Calculated properties

Na2TaNbO6 (R3) by SevenNet-0 (machine-learned potential) (remark: without LO-TO splitting) -> highest Γ-point phonon frequency 899 1/cm
TaNa2NO6 (R32, rhombohedral) by PET-MAD-S 1.6 (machine-learned potential) (remark: without LO-TO splitting) -> highest Γ-point phonon frequency 1320 1/cm
Ta4GeC3 (P-43m) by r2SCAN (remark: without LO-TO splitting) -> highest Γ-point phonon frequency 671 1/cm
BiLaS3 (P3m1, trigonal) by PET-OMat-S (machine-learned potential) (remark: without LO-TO splitting) -> highest Γ-point phonon frequency 246 1/cm
Al2NP (P3m1, trigonal), at 15 GPa by PBE (remark: without LO-TO splitting) -> highest Γ-point phonon frequency 704 1/cm
delta′-Al3Li (Pm-3m, cubic), +1.5% uniaxial strain along [111] by LDA (remark: without LO-TO splitting) -> highest Γ-point phonon frequency 383 1/cm
SnGe7 (P3m1, trigonal) by MACE-MPA-0 (machine-learned potential) (remark: without LO-TO splitting) -> highest Γ-point phonon frequency 262 1/cm [measured: Ge0.875Sn0.125 (alloy, diamond cubic, biaxially strained, Fd-3m): highest zone-centre phonon 295 cm⁻¹ (film, 125 K, Raman spectroscopy)]
Sn2CdMgBa4 (R-3m, rhombohedral) by PBE (remark: without LO-TO splitting) -> highest Γ-point phonon frequency 139 1/cm
LiC (Immm, orthorhombic), +1.5% biaxial strain in the (001) plane by PBE+D3(BJ) (remark: without LO-TO splitting) -> highest Γ-point phonon frequency 1859 1/cm [measured: unstrained LiC (Immm): highest zone-centre phonon 1872 cm⁻¹ (powder, Raman at room temperature)]
MgCdZnTe3 (P3m1) by PET-OMAD-S+D3(BJ) (machine-learned potential) (remark: without LO-TO splitting) -> highest Γ-point phonon frequency 292 1/cm
MoSi2-type CuHf2 (I4/mmm, tetragonal), +1.6% biaxial strain in the (001) plane by PBEsol (remark: without LO-TO splitting) -> highest Γ-point phonon frequency 162 1/cm
SnSiO4 (Cmmm, orthorhombic), +2% biaxial strain in the (001) plane, other dimensions held by PBEsol (remark: without LO-TO splitting) -> highest Γ-point phonon frequency 774 1/cm
wolframite-type scandium tantalate (P2/c, monoclinic), -4.5% biaxial strain in the (001) plane by PBEsol (remark: without LO-TO splitting) -> highest Γ-point phonon frequency 871 1/cm
Sc2ZnGeO6 (P-6m2, hexagonal) by MACE-MPA-0 (machine-learned potential) (remark: without LO-TO splitting) -> highest Γ-point phonon frequency 794 1/cm
gamma-titanium monohydride (P42/mmc, tetragonal) by PBEsol (remark: without LO-TO splitting) -> highest Γ-point phonon frequency 1460 1/cm
TiTa3Ru4 (Cmmm) by PET-OMat-S (machine-learned potential) (remark: without LO-TO splitting) -> highest Γ-point phonon frequency 257 1/cm